[B3LYP] monoclinic CuF2: E_f = -1.92 eV/atom [measured: formation enthalpy -539.8 kJ/mol (298.15 K, HCl solution calorimetry)]
[vdW-DF2] matlockite-type PbBrF: E_f = -1.87 eV/atom
[B3LYP] xenotime TmPO4: E_f = -3.28 eV/atom [measured: formation enthalpy -1965 kJ/mol (powder, 298.15 K, oxide-melt solution calorimetry)]
[B3LYP] orthoferrosilite (FeSiO3): E_f = -2.47 eV/atom [measured: formation enthalpy -1195 kJ/mol (ferrosilite, 298 K)]
[DFT-HSE06] monoclinic Rb5Li6B11O22 (C2): E_f = -2.43 eV/atom
[HSEsol] monoclinic nickel tungsten oxide NiWO4 (P2/c): E_f = -2.00 eV/atom [measured: formation enthalpy -270.9 kcal/mol (298 K)]
[DFT-PBEsol] cubic dysprosium arsenide DyAs (Fm-3m): E_f = -1.57 eV/atom [measured: formation enthalpy -78.1 kcal/mol (NaCl structure)]
[rVV10] hexagonal tantalum aluminum carbide Ta4AlC3 (P63/mmc): E_f = -0.50 eV/atom
[r2SCAN-L] rock salt SrTe: E_f = -1.96 eV/atom
[BEEF-vdW] wurtzite ZnO (P63mc): E_f = -1.46 eV/atom [measured: formation enthalpy -348.3 kJ/mol (zincite, 298 K)]
[vdW-DF-cx] Ba3Ho2P4S16 (Pbcn): E_f = -1.25 eV/atom
[r2SCAN+D3] IrSb3 (Im-3): E_f = -0.40 eV/atom [measured: formation enthalpy -182 kJ/mol (powder, high-temperature direct synthesis calorimetry)]
[r2SCANh] BaMnF4 (Cmc21): E_f = -3.63 eV/atom
[DFT-r2SCAN] tetragonal niobium silicide Nb5Si3 (I4/mcm): E_f = -0.74 eV/atom [measured: formation enthalpy -451.87 kJ/mol (298 K)]
[optB86b-vdW] orthorhombic chromium chloride CrCl2 (Pnnm): E_f = -1.11 eV/atom [measured: formation enthalpy -395 kJ/mol (orthorhombic)]
[AM05] Cs2ZnSn3Se8 (P212121) (remark: it relaxed far from the starting structure): E_f = -0.67 eV/atom